Calculated properties

compound	space group	system	functional	result	observed
ScTi₂N₃	Immm	-	AM05	DOS near EF (about ±0.2 eV) 0.342 states/eV per atom	-
L10 CoPt	-	-1.2% uniaxial strain along [110]	BLYP	DOS near EF (about ±0.2 eV) 1.098 states/eV per atom; Fermi-surface average of vF 3.922 10⁵ m/s; spin polarisation near the Fermi level -65.20 %; largest on-site spin moment 1.941 μB	CoPt (P4/mmm): ordered moment 1.7 μB (for Co, on a powder)
Ca2AuZn2	Immm	-	N12	DOS near EF (about ±0.2 eV) 0.571 states/eV per atom	-
InPbTe	R3̄m	on the lattice of InGeTe	LAK	DOS near EF (about ±0.2 eV) 0.162 states/eV per atom	-
In₄AlPSb₄	R3m	-	PBEsol	DOS near EF (about ±0.2 eV) 0.038 states/eV per atom	-
LaMn₂SbAs	Cmcm	-	PBEsol+SOC	DOS near EF (about ±0.2 eV) 0.685 states/eV per atom; largest on-site spin moment 2.026 μB; maximum magnitude of the site-projected orbital moment 0.031 μB	-
AgPdO₂	Pmmm	-	PBEsol	DOS near EF (about ±0.2 eV) 0.425 states/eV per atom; Fermi-surface average of vF 3.305 10⁵ m/s; polarization-averaged intraband plasma energy 3.242 eV; direction-averaged resistivity scaling figure of merit (ρ0λ) 18.09 10⁻¹⁶ Ω m²	-
AgCuIn	I4mm	-	optB86b-vdW	DOS near EF (about ±0.2 eV) 0.260 states/eV per atom; Fermi-surface average of vF 11.85 10⁵ m/s	-
TiCr5	C2/m	-0.8% biaxial strain in the (010) plane	TASK	DOS near EF (about ±0.2 eV) 0.584 states/eV per atom	-
Y3Hg2Ga	P4/mmm	-	LDA	DOS near EF (about ±0.2 eV) 0.960 states/eV per atom	-
gray As	R3̄m	-3% uniaxial strain along [11-20], other dimensions held	HISS	DOS near EF (about ±0.2 eV) 0.053 states/eV per atom	-
NiCu₂Sn₂	P6̄m2	on the lattice of PdCu2Sn2	r2SCAN	DOS near EF (about ±0.2 eV) 0.312 states/eV per atom	-
1T-VTe₂	P3̄m1	+6.75% shear strain between [1-100] and [11-20]	HSE06+D3(BJ)	DOS near EF (about ±0.2 eV) 0.276 states/eV per atom; spin polarisation near the Fermi level 50.10 %; largest on-site spin moment 1.645 μB; strain energy per atom -9.911 meV atom⁻¹; τ 0.012 GPa	-
PdIn₂SnBi	P3m1	-	HSE06	DOS near EF (about ±0.2 eV) 0.423 states/eV per atom	-
InGeP	Cm	-	LDA	DOS near EF (about ±0.2 eV) 0.439 states/eV per atom; Fermi-surface average of vF 9.497 10⁵ m/s	-
MoGeO2	R-3m	-3% uniaxial strain along [11-20]	rMS-RPBEl	DOS near EF (about ±0.2 eV) 0.335 states/eV per atom; Fermi-surface average of vF 6.143 10⁵ m/s	-